Computed values

| Formula | Symmetry | Case | Functional | Remark | Result | lab value |
|---|---|---|---|---|---|---|
| Zn₄MgS₄Se | R3m | - | LC-ωPBE | - | calculated minimum direct energy gap 7.612 eV | - |
| PdK₂S₂ | Immm | - | GW (G₀W₀@PBE) | - | calculated minimum direct energy gap 3.038 eV | - |
| ordered Ga₀.₆Al₀.₄Sb | R3m | - | r2SCAN | - | calculated minimum direct energy gap 0.638 eV | Ga0.6Al0.4Sb (alloy, F-43m): band gap 1.16 eV (300 K, cast ingot, p-type 8.6e17 to 2.8e18 cm-3, optical) |
| ScYF₆ | Fm3̄m | - | PBEsol | - | calculated minimum direct energy gap 6.856 eV | - |
| pyrochlore lutetium titanate | - | +0.5% uniaxial strain along [001] | HSE06 | - | calculated minimum direct energy gap 4.341 eV | - |
| TiAg₂K₂S₄ | C222 | - | PBEsol | - | calculated minimum direct energy gap 1.812 eV | - |
| Ba₄Si₂SeS₇ | P1 | - | RS-DDH | - | calculated minimum direct energy gap 4.411 eV | - |
| CsC₂O₂ | C2/m | -2.4% uniaxial strain along [010] | HSE06 | - | calculated minimum direct energy gap 4.256 eV | - |
| AgScSrS₃ | Cmcm | on the lattice of SrScAgSe3 | r2SCANh | - | calculated minimum direct energy gap 2.524 eV | - |
| SiSe2 | P3221 | - | r2SCAN+D4 | - | calculated minimum direct energy gap 2.124 eV | - |
| HfCaGeO₅ | C2/c | - | r2SCAN | - | calculated minimum direct energy gap 4.519 eV | - |
| Ba2Ca2SiGeTe8 | Pm | - | DD-RSH-CAM | - | calculated minimum direct energy gap 1.692 eV | - |
| Ba2MgCdZn2Se6 | C2/m | - | PBEsol | - | calculated minimum direct energy gap 1.879 eV | - |
| Mg₃Te₂Cl₂ | I2₁3 | - | PBE0-1/3+SOC | - | calculated minimum direct energy gap 4.539 eV; polycrystalline shear modulus in the Voigt-Reuss-Hill approximation 9.78 GPa; E_Hill 26.76 GPa; c11 51.44 GPa; c12 24.96 GPa; c44 7.97 GPa | - |
| Ga4NP2Sb | Pmm2 | - | HISS+SOC | doubtful | calculated minimum direct energy gap 0.222 eV | - |
| AlGaCu₂O₄ | P3̄m1 | at 8 GPa | HSE06 | - | calculated minimum direct energy gap 3.850 eV | - |
| Zn₄BeSeTe₄ | Imm2 | -0.75% biaxial strain in the (001) plane | DD-r2SCANH+SOC | - | calculated minimum direct energy gap 2.463 eV | - |
| HfSSe | Pnma | - | GW (G₀W₀@r2SCAN) | - | calculated minimum direct energy gap 1.640 eV | - |
| Ti₂Ca₃O₇ | I4/mmm | on the lattice of Sr3Ti2O7 | r2SCAN | - | calculated minimum direct energy gap 2.684 eV | unstrained Ti2Ca3O7 (Cmc21): band gap 3.94 eV (single crystal, 300 K, optical absorption) |
| hexagonal sodium antimonide | - | - | HSE06 | - | calculated minimum direct energy gap 1.040 eV | band gap 1.1 eV (hexagonal, n-type photocathode) |
| MgBaTe₂ | R3̄m | - | HSE06 | - | calculated minimum direct energy gap 2.515 eV; hole conductivity effective mass (directional harmonic mean) 0.313 m_e | - |
| ZnAgCsTe₂ | I4̄m2 | - | BLYP | - | calculated minimum direct energy gap 0.609 eV | - |
| ordered BaS₀.₅Se₀.₅ | P4/mmm | on the lattice of Sr2SSe | optB88-vdW | - | calculated minimum direct energy gap 1.672 eV | - |
| KBiTi2O6 | P4mm | - | PBE0 | doubtful: it relaxed to a cell whose proportions differ from the given one's by over 8% | calculated minimum direct energy gap 5.051 eV | K0.5Bi0.5TiO3 (alloy, P4mm): optical gap 3.01 eV (ceramic, direct, (αhν)^2 plot, UV-visible Tauc plot) |